Calculated properties

Ta₃Te (space group Pm3̄n, #223) / r²SCAN / electron-phonon coupling constant λ 0.778 / mean free path l_e of conduction electrons at room temperature 3.828 nm
AuAgF₆ (space group P312, #149) / PBEsol (remark: doubtful) / ε_s 18
LaMo2Ga2C (space group P4/mmm), on the lattice of LaMo2Si2C / PET-OMAD-S (machine-learned potential) / lowest zone-center optical phonon frequency (negative if imaginary) 118.9 cm⁻¹
InGaAlN3 (space group P3m1), -1% biaxial strain in the (11-20) plane / r²SCAN / relative change in the (112̄0) interplanar spacing 0.669 %
K2Li4BiSb (space group Pmm2), -0.75% uniaxial strain along [001] / PBEsol / lowest zone-center optical phonon frequency (negative if imaginary) 63.22 cm⁻¹
LaLuCu₂O₂Se₂ (space group P4mm, #99), uniaxial strain ∥ [100]: -2.4%, transverse dimensions constant / r²SCAN / ε_s 19
FeBr₄ (space group Cmmm, #65) / rev-vdW-DF2 / largest on-site spin moment 1.907 μ_B
TiNbAlC (space group P3̄m1, #164) / r²SCAN / volumetric mass density 5.247 g/cm³ / mean nearest-neighbour (NN) spacing 2.329 Å / lattice parameter a 3.078 Å / unit-cell edge length c 13.87 Å / minimum pair distance r_min around Al sites 2.879 Å
Cu2MgGeTe4 (space group I-42m) / PBEsol / c44 25.98 GPa / polycrystalline Poisson's ratio ν (Hill average) 0.332 / longitudinal wave velocity of the polycrystalline aggregate 3.765 km s⁻¹ / v_t (polycrystal) 1.889 km s⁻¹ / elastic-constant Debye temperature T_D 208.1 K
TiCo5 (space group P-62m) / mBEEF (remark: doubtful) / average DOS within approximately ±0.2 eV of the Fermi level 0.866 states/eV per atom / spin polarization P close to the Fermi level -57.82 % / largest on-site spin moment 1.541 μ_B
VCuGa₂ (space group P4/mmm, #123) / r2SCAN+D3(BJ)-ATM / average DOS within approximately ±0.2 eV of the Fermi level 0.296 states/eV per atom / average v_F 4.794 10⁵ m/s
K₂PbSnBi₂ (space group P3m1, #156) / PET-MAD-S 1.6 (machine-learned potential) / ΔH_f -0.4 eV/atom
HfCr₂SiC₄ (space group P3m1, #156) / HSE06 / average DOS within approximately ±0.2 eV of the Fermi level 0.152 states/eV per atom
Cd₃Zn₂Se₄Te (space group Cm, #8), at 6 GPa / r²SCAN / lowest zone-center optical phonon frequency (negative if imaginary) 25.72 cm⁻¹
ZrSnS₂Te₂ (space group P3m1, #156), +1.5% [112̄0] uniaxial strain / HISS / average DOS within approximately ±0.2 eV of the Fermi level 0.135 states/eV per atom
Cd₅S₃Se₂ (space group R3̄m, #166) / PET-MAD-S 1.6 (machine-learned potential) / atomic volume 21 Å^3/atom
MgZnAl (space group Cmcm, #63) / optB88-vdW (remark: doubtful: it includes the strain energy of another functional's geometry) / ΔH_f 0.0 eV/atom
NiPt₃Cu₈ (space group P3̄m1, #164) / HSE06 / average DOS within approximately ±0.4 eV of the Fermi level 0.302 states/eV per atom
Sc₂ZrPdPt₂ (space group C2/c, #15), (001) in-plane biaxial strain of +2% / r²SCAN / calculated bandgap energy 0.0 eV
BeAg2PbSe4 (space group I-4) / PBEsol / bulk modulus 57 GPa
Ba₂AuP (space group Fm3̄m, #225) / PBEsol / ΔH_f -0.9 eV/atom
Ti₃Mo₂Zn (space group Cmmm, #65) / MACE-MPA-0 (machine-learned potential) (remark: without LO-TO splitting) / highest phonon wavenumber at q = 0 (without LO–TO splitting) 216 cm⁻¹
In₂Ga₂STe₂Se (space group Pm, #6) / r2SCAN+D3(BJ) / atomic volume 29 Å^3/atom
RbNaLi₂Se₂ (space group P4mm, #99) / PET-OMat-S (machine-learned potential) / atomic volume 25 Å^3/atom
KSr₂O₆I (space group R3̄, #148), (112̄0) in-plane biaxial strain of +1.5% / r2SCAN+D3(BJ) / n_avg (long-wavelength limit, mean over directions) 1.752
YZnSn₂ (space group P4/nmm, #129), (001) in-plane biaxial strain of -1% / r²SCAN / atomic volume 23 Å^3/atom
Ge₂Bi₂S₅ (space group P3̄m1, #164) / r2SCAN+rVV10 / ΔH_f -0.4 eV/atom
TiOs2Sn (space group Fm-3m) / PBEsol / atomic volume 15 Å^3/atom
ZrVW (space group Imma, #74) / BEEF-vdW / atomic volume 18 Å^3/atom
Mg₅Zr₃ (space group I4/mmm, #139) / PBEsol / ΔH_f 0.1 eV/atom
GaAl₂N₃ (space group P4/nmm, #129), (110) in-plane biaxial strain of +2.4% / DD-RSH-CAM / calculated bandgap energy 3.8 eV [measured: GaAl2N3 (alloy, P63mc): band gap 4.87 eV (film, optical transmittance and reflectance)]
Ti₃S₅Se (space group Cm, #8) / r2SCAN+rVV10 / lowest zone-center optical phonon frequency (negative if imaginary) 76.10 cm⁻¹